Simulation summary

Compound & Space group & System & Theory & Remark & Volume [Å³ per atom] & measured \\
\hline
WNb2S4Se2 & P3m1 & +4.5% biaxial strain in the (0001) plane & GFN1-xTB (tight binding) & doubtful: it relaxed to a cell whose proportions differ from the given one's by over 8% & 18.7 & - \\
Eu2H3Cl & P-3m1 & - & r2SCAN meta-GGA & - & 15.6 & - \\
monoclinic As$_{5}$B$_{6}$Sb & Pm, #6 & -2% (100) biaxial strain & HSE06 hybrid DFT & - & 13.8 & - \\
PbH3Br & Cmc21 & at 5 GPa & r2SCAN+D3(BJ) & - & 15.4 & - \\
ZrSc2Ti3Sn3 & Amm2 & - & HISS & doubtful: it relaxed to a cell whose proportions differ from the given one's by over 8% & 21.1 & - \\
Cs2SI2Br4 & I4/mmm & - & SCAN & - & 36.7 & - \\
monoclinic In$_{3}$Pt$_{7}$ & C2/m, #12 & - & r2SCAN meta-GGA & - & 16.6 & - \\
hexagonal close-packed argon & - & at a pressure of 4 GPa & rVV10 & - & 25.5 & - \\
YAuPb & P63/mmc & - & HSE12s+SOC & - & 24.4 & YAuPb (F-43m): volume 25.39 Å³/atom (diffraction) \\
orthorhombic KNaNb$_{2}$Se$_{6}$ & Cmm2, #35 & - & DFT (PBEsol) & - & 25.4 & - \\
rhombohedral GeNi$_{3}$PdSi$_{3}$ & R3, #146 & uniaxial [11$\bar{2}$0] strain of +1% & SevenNet-0 (machine-learned potential) & - & 12.5 & - \\
trigonal ordered Sn$_{0.375}$Ge$_{0.25}$Si$_{0.375}$ & P3m1, #156 & - & r2SCAN meta-GGA & - & 25.9 & - \\
rhombohedral Ga$_{5}$N$_{2}$PSb$_{2}$ & R3m, #160 & at a pressure of 2.5 GPa & r2SCAN meta-GGA & - & 19.0 & - \\
orthorhombic Ga$_{2}$NP & Pmn2$_{1}$, #31 & - & WC & - & 15.7 & - \\
Ag5Al4 & Immm & - & PET-OMAD-S (machine-learned potential) & - & 16.1 & - \\
orthorhombic ordered WSi$_{1.5}$Ge$_{0.5}$ & Amm2, #38 & uniaxial [100] strain of +1.2% & PET-OMAD-S (machine-learned potential) & - & 13.9 & - \\